Computed values

1. Ca1 Mg2 Sb2 [P3̄m1]: DFT-HSE06 formation energy -0.85 eV/atom
2. Cd1 Ge1 Rb2 Se4 [Fddd]: DFT-HSE06 calculated band gap 2.98 eV
3. Sr23Ca8AgO32 [P4/mmm]: DFT-r2SCAN formation energy -2.90 eV/atom
4. Ru1 Sb1 [Pnma], (101)-oriented surface: DFT-PBEsol surface energy 1.45 J/m2
5. Cu7 In9 S16 [I4̄], spin polarisation off: r2SCANh calculated band gap 0.13 eV
6. Cu8 Hf1 Mg3 [R3m]: DFT-r2SCAN bulk modulus 117 GPa
7. Au1 Ga2 Zr1 [P4/mmm], (111)-oriented surface: DFT-PBEsol surface energy 1.48 J/m2
8. CaPd2Au4 [I4/mmm]: DFT-r2SCAN formation energy -0.46 eV/atom
9. trirutile NiSb₂O₆: r2SCAN+U+rVV10 shear modulus 102 GPa, Young's modulus 263 GPa
10. double perovskite Sr₂InOsO₆: DFT-r2SCAN shear modulus 70 GPa, Young's modulus 184 GPa
11. Cd1 Rb2 Si1 Te4 [I4̄2m]: the study of doping limits (r2SCAN+rVV10, against HSE06's band edges) n-type doping limit below the conduction-band bottom 0.26 eV, p-type doping limit above the valence-band top 0.13 eV, higher doping limit 0.26 eV
12. Ga2 O6 Sr3 [R3̄]: DFT-HSE06 calculated band gap 4.44 eV
13. Dy1 H1 O1 [R3̄m]: vdW-DF3-opt2 (remark: 4f moments left out) magnetic moment 0.00 μB/atom
14. Cu1 Gd2 Rb1 S4 [Cmcm]: DFT-r2SCAN volume 24.0 Å³/atom [measured: volume = 23.69 Å³/atom (153 K, diffraction)]
15. LaNiSn [Pnma]: r2SCAN+rVV10 shear modulus 35 GPa, Young's modulus 90 GPa
16. N5 O1 Zr6 [C2/m]: DFT-r2SCAN elongation of the equilibrium shape 1, flatness of the equilibrium shape 1.01, mean surface energy of the equilibrium shape 1.571 J/m², formation energy of a 5 nm particle -1.888 eV per atom, sphericity of the equilibrium shape 0.84
17. B1 Hf1 [Cmcm]: DFT-r2SCAN density 12.19 g/cm³, cohesive energy 7.09 eV/atom, states at Fermi level 0.391 per eV per atom [measured: B1 Hf1 (cubic B1, Fm-3m): density = 12.8 g/cm³ (theoretical, from lattice)]
18. Cl1 O2 Sb1 Zn1 [P2₁/m], (010)-oriented surface, atoms: as cut: r2SCAN+rVV10 semilocal ionisation energy 5.66 eV, semilocal electron affinity 2.51 eV
19. NiZr(BO3)2 [R-3]: r2SCAN+U mass that the first step gives off as O2 6.0 %
20. Sr8PbCu7F32 [Immm]: r2SCAN+U shear modulus 26 GPa, Young's modulus 70 GPa
21. Ag1 Co2 La6 [Immm]: DFT-r2SCAN density 6.87 g/cm³, energy above competing phases 27 meV/atom, cohesive energy 4.07 eV/atom, states at Fermi level 0.79 per eV per atom
22. LiCdBO3 [P-6]: DFT-r2SCAN energy of a vacancy of O in a face 3.55 eV
23. Pb2 Pd1 Zr6 [P6̄2m]: DFT-r2SCAN magnetic moment 0.00 μB/atom
24. O6 Sc3 Ti1 [R3̄]: DFT-r2SCAN surface energy of the lowest termination of the easiest face 1.07 J/m²
25. Ge1 N3 Sc4 [P6₃/mmc], (101̄0)-oriented surface: r2SCAN+rVV10 work function 2.89 eV
26. cubic antiperovskite Ca₃BiN, neutral V_N: r2SCAN+rVV10 change of the net moment by a vacancy 0.00 μB
27. Ce2Nd2O7 [Fd-3m], (331) surface: DFT-r2SCAN surface energy 0.94 J/m2
28. Re1 Si1 Ta1 [Pnma], (210)-oriented surface: r2SCAN+rVV10 surface energy 2.36 J/m2
29. Al6 Co1 Ru5 [Cmmm]: DFT-r2SCAN magnetic moment 0.00 μB/atom
30. Tl2HfBr6 [R-3], (0001) surface: band alignment in G0W0 (on r2SCAN's bands) ionisation energy by G0W0 8.27 eV, electron affinity by G0W0 at the most stable face 3.17 eV
31. t-ZrO₂, Mgᵢ: r2SCAN, against HSE06's band edges defect's deepest level, from the nearer band edge 0.69 eV
32. Al3 Mn1 [Pnma], spin polarisation off: DFT-r2SCAN volume 14.5 Å³/atom